DFT results

r²SCAN+D3 gives monoclinic Ba₃Sr₂Ti₅O₁₅ [C2/m, #12] an electronic permittivity of 5.87. Measurements on ZnWO4 (P2/c) find a formation enthalpy of -1231 kJ/mol, or -2.126 eV/atom (298 K, Kubaschewski's thermochemical tables). r²SCAN0 predicts that monoclinic zinc tungstate [P2/c, #13] has a formation energy of -2.11 eV per atom. Experimentally, UB4 (P4/mbm) has a = 7.08, c = 3.978 Å (ThB4 type, X-ray diffraction). vdW-DF-cx predicts that UB4 [P4/mbm] has a lattice constant a of 7.007 Å and a lattice constant c of 3.934 Å. In the lab, LiCl (Fm-3m) shows a formation enthalpy of -408.4 kJ/mol (cubic, 298 K). RPBE predicts that B1 lithium chloride has a formation energy of -1.76 eV per atom. Experiment gives TbMnO3 (Pnma) a volume of 11.49 Å³/atom (diffraction). B3LYP gives TbMnO3 [Pnma] a volume of 11.8 Å³ per atom. Measurements on KB6 (Pm-3m) find a = 4.232 Å. DFT-PBEsol predicts that cubic potassium hexaboride [Pm3̄m, #221] has a lattice constant a of 4.200 Å. As measured, Cs2ZnGe3S8 (P21/c) has a volume of 27.55 Å³/atom (293 K, diffraction). PBE0 gives monoclinic Cs₂ZnGe₃S₈ [P2₁/c, #14] (remark: it relaxed far from the starting structure) a volume of 30.2 Å³ per atom. As measured, RbPb2Br5 (I4/mcm) has an optical gap of 3.51 eV (tetragonal layered, powder, optical absorption spectroscopy). HSEsol predicts that tetragonal RbPb₂Br₅ [I4/mcm, #140] has a calculated band gap of 3.76 eV. r²SCAN+U gives monoclinic violet tungsten oxide (remark: in its own antiferromagnetic order) a net magnetic moment of 0.00 μB per atom. Experimentally, NiSO4·H2O (C2/c) has a volume of 9.50 Å³/atom (diffraction). r²SCAN+rVV10 predicts that dwornikite (NiSO₄·H₂O) has a volume of 9.3 Å³ per atom. As measured, Cs2AgBiCl6 (Fm-3m) has a band gap of 2.77 eV (elpasolite (double perovskite), powder, indirect). hybrid DFT (HSE06) gives cubic cesium silver bismuth chloride a calculated band gap of 2.92 eV. DFT (r2SCAN) gives monoclinic Na₂In₂GeSe₆ [Cc, #9] a lattice constant a of 12.720 Å, a lattice constant b of 8.252 Å, a lattice constant c of 12.938 Å and a cell angle β of 108.58 degrees. In the lab, YIr (Pm-3m) shows a formation enthalpy of -132 kJ/mol, or -0.683 eV/atom (powder, direct synthesis calorimetry at 1473 K). r²SCAN, corrected for spin-orbit coupling gives CsCl-type YIr a formation energy of -0.84 eV per atom. Experiment gives BeO (P63mc) a band gap of 10.4 eV. G0W0 from r²SCAN predicts that wurtzite beryllium oxide [P6₃mc, #186] (at the r2SCAN geometry) has a calculated band gap of 11.18 eV. When FeNi3 (Pm-3m) is measured, the saturation moment per atom is 1.183 μB (magnetic induction). revPBE gives awaruite (FeNi₃) a net magnetic moment of 1.22 μB per atom. BLYP predicts that hexagonal V₂GeC [P6₃/mmc, #194] (remark: without LO-TO splitting) has a highest zone-center phonon frequency of 624 cm⁻¹. As measured, Li3N (P6/mmm) has a band gap of 2.18 eV (hexagonal alpha-Li3N, single crystal, optical measurement). G0W0 from PBE gives α-lithium nitride (at the r2SCAN geometry) a calculated band gap of 2.08 eV. In the lab, HfGeO4 (I41/a) shows a = 4.862 Å (scheelite, X-ray diffraction). revPBE+D3 predicts that scheelite hafnium germanate has a lattice constant a of 4.882 Å and a lattice constant c of 10.567 Å. HSE06+D3 predicts that C-type gadolinium oxide has a spin moment of Gd of 6.87 μB. As measured, TiBr4 (Pa-3) has a = 11.258 Å (diffraction). BLYP gives cubic titanium tetrabromide [Pa3̄, #205] (remark: it relaxed far from the starting structure) a lattice constant a of 20.630 Å. optB88-vdW predicts that tetragonal SrMg₃SiN₄ [I4₁/a, #88] has a formation energy of -1.20 eV per atom. revPBE+D3 gives monoclinic LuCd₄O(BO₃)₃ [Cm, #8] a lattice constant a of 7.972 Å, a lattice constant b of 15.836 Å, a lattice constant c of 3.459 Å and a cell angle β of 99.63 degrees. revPBE+D3 predicts that A15 niobium-germanium has a formation energy of -0.37 eV per atom. As measured, LaBr3 (P63/m) has a volume of 30.98 Å³/atom (diffraction). B3LYP gives hexagonal lanthanum bromide a volume of 33.9 Å³ per atom.